DFT-r2SCAN gives the (0001) BiYO3 surface (#148) (film 9.8 angstroms in thickness) an E_vac − E_VBM of 6.4 eV. N12-SX predicts that the (0001) CeCs2Cl6 surface (#164) (film 18.0 angstroms in thickness) has an E_vac − E_VBM of 7.8 eV. DFT-PBEsol predicts that the (0001) Ni9Pt2Mn surface (#164) (film 12.4 angstroms in thickness) has a total magnetic moment per atom of 0.9 Bohr magnetons per atom. DFT-PBEsol predicts that the (10-10) InZnCa surface (#189) (film 18.8 angstroms in thickness) has a workfunction of 3.1 eV. DFT-HSE06 gives the (10-10) surface of TiPd7Cu4 (P-3m1) (11.1 Å film) (remark: doubtful: the cell's symmetry or starting geometry may have kept it from a lower structure) a workfunction of 4.7 eV. DFT (LDA) gives VMgO3 (#63) a maximum site-projected spin moment of 0.968 μB. DFT-r2SCAN gives the (101) W2Ti surface (#139) (film 11.9 angstroms in thickness) an average nearest-neighbor distance ⟨dNN⟩ of 2.640 Å, a geometric slab thickness excluding atomic radii of 10.54 Å and a smallest interatomic separation of 2.481 Å. DFT-r2SCAN predicts that the (11-20) IrLaAs2 surface (#166) (film 8.1 angstroms in thickness) has an average nearest-neighbor distance ⟨dNN⟩ of 2.579 Å, a geometric slab thickness excluding atomic radii of 6.374 Å and a smallest interatomic separation of 2.406 Å. GAM predicts that a slab cut parallel to the (10-10) plane of Ag6CaSr2 (approximately 7 Å in thickness, {11-20}-oriented in the parent hexagonal frame, cadmium in place of the outermost silver) (remark: doubtful) has a near-Fermi-level density of states (DOS, window half-width ≈ 0.2 eV) of 0.713 states/eV per atom. DFT-HSE06 gives a neutral Ga vacancy in TaMn4Ga (F-43m) (24-atom cell, from the pure elements) (remark: doubtful: it includes the strain energy of another functional's geometry) a formation energy E_f of 1.6 eV. DFT-PBEsol predicts that Cu5Rh2 (#2) has a near-Fermi-level density of states (DOS, window half-width ≈ 0.4 eV) of 0.982 states/eV per atom. DD-r2SCANH predicts that PdRb2F3Cl (#38) (remark: doubtful) has a theoretical widest DOS gap near the Fermi level EF of 6.354 eV. DFT-PBEsol gives neutral P_Zn (site 1 of 2) in Zn2SiGeP4 (#82) (40-atom cell, μi = μi(pure element)) a formation energy E_f of 3.2 eV. DFT-HSE06 gives the (010) NaCs3Te4 surface (#71) (film 9.7 angstroms in thickness) a theoretical bandgap of 0.0 eV. MACE-MPA-0 (machine-learned potential) predicts that neutral V_Ni (site 2 of 2) in In5AgNi2Pd2 (#156) (30-atom cell, μi = μi(pure element)) has a formation energy E_f of 0.3 eV. DFT-PBEsol predicts that ZnAg4Mg5 (#123) has a near-Fermi-level density of states (DOS, window half-width ≈ 0.2 eV) of 0.253 states/eV per atom. DFT-HSE06 predicts that Zr_W (site 1 of 2) in Co12W2TaTi (#38) (1/4 substitution) has a near-Fermi-level density of states (DOS, window half-width ≈ 0.4 eV) of 0.378 states/eV per atom. r2SCAN+D4 gives a neutral O vacancy (4-fold site) in LaAuO3 (P21/m) (30-atom cell, from the pure elements) (remark: doubtful: it includes the strain energy of another functional's geometry) a formation energy E_f of 2.7 eV. DFT-r2SCAN gives the (100) Zn3SSeTe surface (#44) (film 6.0 angstroms in thickness) an E_vac − E_VBM of 5.5 eV. HSE12s predicts that Hf3S4SeTe (#8) has a theoretical bandgap of 0.6 eV. PET-OMat-S+D3(BJ) (machine-learned potential) predicts that CuBaAs (#109) has a bulk elastic modulus of 55 GPa. DFT-HSE06 predicts that Cu2SrO3 (#65) has a near-Fermi-level density of states (DOS, window half-width ≈ 0.4 eV) of 0.236 states/eV per atom. DFT-HSE06 predicts that the (100) VAgRb2Se4 surface (#70) (film 4.4 angstroms in thickness) has a maximum site-projected spin moment of 2.599 μB. PBE0@PBE gives a 2D sheet of Ga2TeSe (#156) (thickness 1 layer) a theoretical minimum vertical band gap of 2.714 eV. In experiments on GaTe0.5Se0.5 (alloy, monoclinic, C2/m), the band gap is 1.8 eV (nanostructure, photoluminescence).